Ti5Te4 (space group I4/m, No. 87), hafnium at the titanium position (7-fold site), 1 out of 15 by DFT (PBEsol) → ΔE_sub 0.21 eV
Ag3Fr3Sb2 (space group R-3m, No. 166) by HSE06 hybrid DFT → isotropic shear modulus μ (Hill approximation) 5.28 GPa, E_VRH 14.20 GPa, C11 23.35 GPa, C12 8.66 GPa, C13 11.14 GPa, C33 29.72 GPa
AlTi2BaO6 (space group Cm, No. 8), neutral fluorine interstitial, 30 atoms per supercell by HSE06 hybrid DFT → calculated widest DOS gap near the Fermi level E_F 1.809 eV, calculated HOMO-LUMO gap 1.423 eV, net spin magnetization integrated over the cell 2 μB, maximum site-projected spin moment 0.766 μB
Al3Sc5 (space group P4/mmm, No. 123) by r2SCAN meta-GGA → DOS within ~0.2 eV of E_F 0.821 states/eV per atom
Ca2PbBr6, neutral Br vacancy (next to 1 Ca and 2 Pb) in a sheet, 27-atom cell by HSEsol → calculated widest DOS gap near the Fermi level E_F 2.298 eV, calculated HOMO-LUMO gap 1.065 eV, net spin magnetization integrated over the cell 1 μB, maximum site-projected spin moment 0.156 μB
BaSi2 (space group P4332), Cr substituting for Si, 1 in 16 by DFT-LDA → maximum site-projected spin moment 3.442 μB
MgCo (space group Fd-3m), neutral Co vacancy (site 2 of 2), 24-atom cell, Mg-rich by HSE06 hybrid DFT (remark: doubtful: it includes the strain energy of another functional's geometry) → E_form 0.28 eV
Ni12PtFe3 (space group Pmmm, No. 47), neutral nickel-on-iron antisite (site 1 of 2), 32 atoms per supercell by DFT (PBEsol) → mean radial displacement of the defect's first coordination shell (positive outward) 0.000 Å, maximum atomic displacement in the host lattice 0.019 Å
Lu4SiCCl4 (space group P2/m, No. 10) by SevenNet-l3i5+D3(BJ) (machine-learned potential) → isotropic shear modulus μ (Hill approximation) 19.75 GPa, E_VRH 50.96 GPa, highest phonon frequency at q = 0 for the cell used in the calculation 406.8 cm⁻¹, ΔH_mix relative to Lu2CCl2 (R-3m) and Lu2SiCl2 (R-3m) 60.35 meV atom⁻¹, Poisson's ratio (Hill) 0.290
LaIr2Al3 (space group Cmcm), neutral Al interstitial, 24-atom cell, from the pure elements by SOGGA (remark: doubtful: it includes the strain energy of another functional's geometry) → E_form 1.53 eV
WMo3Cu2Al10 (space group Cmmm), neutral Al-on-Mo antisite (next to 12 Al), 32-atom cell by vdW-DF3-opt2 → DOS within ~0.4 eV of E_F 0.288 states/eV per atom
IrZrP (space group P-62m, No. 189) by DFT (PBEsol) (remark: without LO-TO splitting) → top zone-centre optical mode 373 cm⁻¹
(010)-oriented Cd3SeTe2 surface (space group Cc, No. 9), 13.5 Å slab by SOGGA → VBM depth below vacuum 5.28 eV
AlScN2 (space group P3m1, No. 156), indium at the aluminum position (site 1 of 2), 1 out of 8 by r²SCAN+rVV10 (remark: doubtful: it includes the strain energy of another functional's geometry) → ΔE_sub 2.86 eV
Cu3AsS4 (space group Pmn21, No. 31), lead at the copper position (site 1 of 2), 1 out of 12 by HSE06 hybrid DFT (remark: doubtful) → calculated widest DOS gap near the Fermi level E_F 0.667 eV [experiment: undoped Cu3AsS4 (Pmn21): band gap = 1.24 eV]
Sr2AgAl (space group P21/m), (010) surface, 4.7 Å film by HSE06 hybrid DFT → DOS within ~0.2 eV of E_F 0.589 states/eV per atom
SnBa3N (space group P63/mmc, No. 194), neutral vacancy on the tin sublattice, 30-atom supercell, referenced to the pure elements by optPBE-vdW (remark: doubtful: it includes the strain energy of another functional's geometry) → E_form 1.21 eV
VKCl6 (space group F-43m, No. 216) by PET-OMat-S (machine-learned potential) (remark: without LO-TO splitting) → top zone-centre optical mode 335 cm⁻¹
HfP2O6Cl2 (space group P-3m1, No. 164) by vdW-DF-C09 (remark: doubtful: it relaxed to a cell whose proportions differ from the given one's by over 8%) → electron effective mass m* 0.93 m_0
PdSr3Ba (space group I4mm, No. 107) by optPBE-vdW → calculated E_g 0.00 eV
Sn3InLa12 (space group P4/mmm, No. 123), neutral vacancy on the tin sublattice (site 2 of 2), 32-atom supercell, referenced to the pure elements by MACE-MPA-0 (machine-learned potential) → E_form 3.38 eV
α-cristobalite GeO2, silver at the germanium position, 1 out of 8 by r2SCAN meta-GGA → mean dopant–neighbour distance over the 4 closest atoms 1.958 Å, relative variation of the volume per atom 5.062 %
Ti2N2S (space group Cmc21) by r²SCAN+D3(BJ) → calculated E_g 1.57 eV
Pd3Se2 (space group R32) by PET-OMat-S (machine-learned potential) (remark: without LO-TO splitting) → top zone-centre optical mode 202 cm⁻¹